Calculated properties

Compound; Symmetry; Case; Functional; Remark; Total magnetic moment per atom [μ_B/atom]; measured
NdNi₄Ag; F4̄3m; -; LDA+U; doubtful: the run may have ended in a false, metastable or unconverged electronic or spin state; 0.28; -
rutile vanadium dioxide; P4₂/mnm; lattice parameters set to CrO₂ values; DFT-HSE06; -; 0.33; -
Fe₃Ni₄Ge; P4/mmm; at a pressure of 8 GPa; DFT-PBEsol; -; 1.13; -
TiVCo₂Bi₂; P4̄m2; -; r²SCAN+rVV10; doubtful; 0.17; -
Zr4FeNi; P4/mmm; -; DFT-PBEsol; -; 0.10; -
NiPt₅Fe₂; I4/mmm; -; DFT-HSE06; -; 1.38; -
Co₄GaAlSn₂; Pmmm; -; WC; -; 0.30; -
BaSrCoNiO₆; F4̄3m; -; DFT-HSE06; -; 0.50; -
L12 Mn₃Ge; -; uniaxially strained by +2.4% along [001]; DFT-PBEsol; -; 1.26; unstrained Mn3Ge (D0_22, I4/mmm): saturation moment per atom 0.23 μB (298 K, composition Mn3.4Ge)
2H-vanadium diselenide; -; -; r²SCAN+D3(BJ)+SOC; -; 0.33; -
MoGaOBr₄; C2; lattice parameters set to MoGaOCl₄ values; rVV10; -; 0.14; -
hexagonal MnCoGe; -; under biaxial strain of +2.4% in the (101̄0) plane; HSEsol; -; 1.56; unstrained MnCoGe (Ni2In type, P63/mmc): saturation moment per atom 0.92 μB
Sc3FeO; Pm-3m; -1.5% biaxial strain in the (111) plane; LDA+SOC; -; 0.25; -
Y₄VP₂Se; P2/m; -; DFT-HSE06; -; 0.54; -
YMn₂O₆; P3̄1m; -; DFT-PBEsol; -; 0.56; -
HfMnRuRh; F4̄3m; -; DFT-r2SCAN; -; 1.08; -
InScTi₂Ag₂; I4mm; -; HISS; -; 0.66; -
NbWTiO₉; P3m1; lattice parameters set to NbWIrO₉ values; r²SCAN-L; -; 0.08; -
Mg₅TiSn₂; C222; -; optB86b-vdW; -; 0.10; -
Hf₂Cu₃Ga; R3̄m; -; DFT-PBEsol; -; 0.24; -
MgScCo₃Ni; R3m; -; r²SCAN+rVV10; -; 0.67; -
Nb₂MoCo; P4/mmm; uniaxially strained by +2.4% along [001]; TASK; -; 0.34; -
europium dicarbide (EuC₂); I4/mmm; ε_biax = +3% in the (001) plane, all other strains zero; DFT-PBEsol; -; 2.26; unstrained EuC2 (C2/c): saturation moment per atom 2.233 μB (ceramic, 2.5 K, vibrating sample magnetometry up to 14 T)
B19 TiAu; Pmma; under biaxial strain of +0.5% in the (001) plane; DFT-HSE06; -; 0.65; -
L21 ScCo₂Sn; -; -; optB88-vdW+SOC; -; 0.26; saturation moment per atom 0.255 μB (at 4.2 or 5 K)
Ba₄CoCuO₆; C2/m; -; DFT-r2SCAN; -; 0.17; -
V₃S₂Se₃Te; Cm; -; optPBE-vdW; -; 0.27; -
SrEuAu₂P₂; Imm2; -; PBEsol+U+SOC; -; 1.17; -
MoTlOCl₄; C2; -; vdW-DF-C09; -; 0.14; -
Cu3Au-type MnNi₃; -; uniaxially strained by +2% along [110]; HSE12s; doubtful: the cell isn't fully relaxed; 1.81; unstrained Ni0.75Mn0.25 (Pm-3m): saturation moment per atom 1.02 μB (atomically ordered)
Ni₅Sn; Cmmm; -; AM05; -; 0.14; -
MgMnC₂O₆; R3̄; under biaxial strain of -0.5% in the (101̄0) plane; SOGGA11; -; 0.50; -